titanium tantalum carbide TiTaC$_2$ (P4/mmm), with the lattice vectors of ZrTaC$_2$
functional: r²SCAN
phonon-limited resistivity at 300 K: 34 μΩ cm

BaAlGeH (P3m1), uniaxial strain ∥ [0001]: -1.6%
functional: GGA-PBE
volume: 21 Å³/atom
expt.: unstrained BaAlGeH (P3m1): volume = 21.32 Å³/atom (300 K, diffraction)

zircon-type HfSiO$_4$
functional: HSEsol
computed band gap: 7.2 eV
expt.: HfSiO4 (amorphous): band gap = 6.0 eV

α-Sn (Fd-3m), +0.75% biaxial strain in the (110) plane
functional: GGA-PBEsol
volume: 35 Å³/atom
expt.: unstrained Sn (Fd-3m): volume = 34.19 Å³/atom (diffraction)

zincite (ZnO)
functional: PET-OMat-S (machine-learned potential)
mean lattice thermal conductivity at 300 K: 47.31 W/(m K)
lattice thermal conductivity across the c axis at 300 K: 43.79 W/(m K)
lattice thermal conductivity along the c axis at 300 K: 54.34 W/(m K)
mean lattice thermal conductivity at 300 K with a single isotope of each element: 51.87 W/(m K)
expt.: thermal conductivity = 0.54 W/(cm K) (wurtzite, approximate value), thermal conductivity = 60 W/(m K) (wurtzite, in the basal plane), thermal conductivity = 54 W/(m K) (single crystal, along c, 300 K)

wurtzite BP, biaxially strained by +2.4% in the (11$\bar{2}$0) plane, cell otherwise fixed
functional: GW (G0W0@PBE)
computed band gap: 1.7 eV
expt.: unstrained BP (adamantine, F-43m): band gap = 2.0 eV (300 K)

Li7Zn (P-6m2)
functional: GGA-PBEsol
volume: 18 Å³/atom

fcc Ag, pressure: 4.5 GPa
functional: AM05
remark: doubtful
density of states within about 0.2 eV of the Fermi level: 0.257 states/eV per atom

hcp Os, under biaxial strain of +1.6% in the (0001) plane
functional: GGA-PBE
resistivity times mean free path, ρλ (in the basal plane): 6.779 10⁻¹⁶ Ω m²
resistivity times mean free path, ρλ (along c): 4.456 10⁻¹⁶ Ω m²
energy relative to the unstrained cell: 19.71 meV/atom
mean in-plane stress, positive in tension: 12.80 GPa

tantalum germanide TaGe (P6$_3$/mmc)
functional: r²SCAN
volume: 22 Å³/atom

lanthanum iodide LaI$_2$ (Fm$\bar{3}$m)
functional: r²SCAN
density of states within about 0.2 eV of the Fermi level: 1.938 states/eV per atom
mean Fermi velocity: 1.342 10⁵ m/s
Drude plasma energy (mean over directions): 2.075 eV
resistivity times mean free path, ρλ (mean over directions): 14.85 10⁻¹⁶ Ω m²

face-centered cubic Li, under biaxial strain of +1.2% in the (110) plane
functional: optB86b-vdW
computed band gap: 0.0 eV
expt.: unstrained Li (bcc, Im-3m): band gap = 0 eV (a metal, no gap)